First-principles data

hybrid DFT (HSE06) predicts that marcasite-type OsP2 has a volume of 14.5 Å³/atom. In experiments on OsP2 (Pnnm), the volume is 14.45 Å³/atom (120 K, diffraction).
rev-vdW-DF2 gives CdCl2 (R-3m) a volume of 25.0 Å³/atom. Measurements on CdCl2 (R-3m) find a volume of 24.94 Å³/atom (diffraction).
HSE06, corrected for spin-orbit coupling gives Heusler Ni2MnSn (Fm-3m) an energy of formation of -0.33 eV/atom. When it is measured, the formation enthalpy is -119 kJ/mol (give or take 0.03, by high-temperature direct reaction calorimetry).
hybrid DFT (HSE06) predicts that CdCr2Se4 spinel (at the r²SCAN equilibrium geometry) (remark: on the structure from r²SCAN) has an electronic permittivity of 8.77. Experiment gives it an electronic permittivity of 11.3 (spinel, 80 K).
vdW-DF2 predicts that Co2FeGa (Fm-3m) has an energy of formation of -0.10 eV/atom. Measurements on it find a formation enthalpy of -103.2 kJ/mol (powder, 298 K, high-temperature direct synthesis calorimetry).
r2SCAN with independent particles and HSE06's gap, where absorption reaches 1 per μm gives monoclinic Sm2O3 (at the r²SCAN equilibrium geometry) (remark: by direct transitions alone, 0.32 eV above the indirect gap; 4f levels left out) a calculated optical gap of 5.58 eV. In the lab, Sm2O3 (B-form, C2/m) shows an optical gap of 5.04 eV (film, 298 K, UV absorption edge).
RPBE predicts that chalcopyrite CdGeAs2 has a longitudinal speed of sound of 3.99 km/s, a transverse speed of sound of 2.25 km/s and a Debye temperature of 246 K. Experimentally, it has a longitudinal speed of sound of 3.78 km/s and a Debye temperature of 253 K (single crystal).
PBE0 predicts that GdAlO3 perovskite (remark: of the electrons alone, at long wavelengths) has a refractive index of 1.97 and a birefringence of 0.0267.
DFT-PBEsol gives SrB4O7 (Pmn21) a lattice constant a of 10.714 Å, a lattice constant b of 4.423 Å and a lattice constant c of 4.234 Å. In the lab, it shows a = 10.724, b = 4.447, c = 4.239 Å (diffraction, on the paper's own axes).
r2SCAN, Reuss's bound at 300 K predicts that antifluorite Mg2Pb has a bulk modulus of 39 GPa. Measurements on it find a bulk modulus of 38.6 GPa (Voigt average from measured stiffnesses).
B3LYP gives NaBrO3 (P213) a calculated band gap of 6.68 eV. As measured, it has an optical gap of 4.85 eV (single crystal, fundamental absorption, indirect transitions, optical absorption).
B3LYP predicts that layered perovskite La2Ti2O7 (P21) (at the r²SCAN equilibrium geometry) has a calculated band gap of 4.77 eV. In experiments on it, the band gap is 3.8 eV (monoclinic perovskite).
r2SCAN+D4 gives cubic Cs2AgBiCl6 an elastic constant C33 of 49.4 GPa, an elastic constant C44 of 9.0 GPa and an elastic constant C66 of 9.0 GPa. Experiment gives it a C44 of 8.55 GPa (single crystal, 293 K, Brillouin light scattering).
HSEsol gives Tl2O3 (Ia-3) a calculated least direct gap of 0.33 eV. Measurements on it find a band gap of 1.4 eV (degenerate n-type).
hybrid DFT (HSE06) gives 2H-MoSe2 a lattice constant a of 3.281 Å and a lattice constant c of 14.951 Å. Measurements on it find a = 3.288 Å (2H).
revPBE+D3 predicts that FeSi-type MnSi has an energy of formation of -0.67 eV/atom. Measurements on MnSi (P213) find a formation enthalpy of -14.48 kcal/mol (298 K).